DFT results

MnS (manganous sulfide) [Amm2] was studied in r2SCAN shifted to the HSE06 gap, where its refractive index at long wavelengths equals 2.44, its electronic permittivity equals 5.95, its refractive index at 589 nm equals 2.62, its birefringence at long wavelengths equals 0.105, its birefringence at 589 nm equals 0.135 and its onset of direct absorption at 1 per μm equals 2.87 eV. In experiments on MnS (Fm-3m), the electronic permittivity is 6.8 (powder, analysis of reststrahlen reflectance). In experiments on MnS (cubic), the refractive index is 2.67 (at 589 nm).
Na₆MnSe₄ (sodium manganese selenide) [P6₃mc] was studied in r2SCAN+rVV10 shifted to the HSE06 gap, where its refractive index at long wavelengths equals 2.04, its electronic permittivity equals 4.17, its refractive index at 589 nm equals 2.16, its birefringence at long wavelengths equals 0.008, its birefringence at 589 nm equals 0.007 and its onset of direct absorption at 1 per μm equals 2.71 eV.